Computed values

At the LDA (VWN) level, Co [Fm-3m] shows a density of states within about 0.2 eV of the Fermi level of 1.172 states/eV per atom, a mean Fermi velocity of 3.661 10⁵ m/s, a spin polarisation near the Fermi level of -72.05 % and a largest spin moment on one atom of 1.640 μB. Experiment gives Co (cubic close-packed (fcc), nanocrystalline, Fm-3m) an ordered moment of 1.8 μB (film, 21.6 nm, for Co, 300 K, SQUID magnetometry).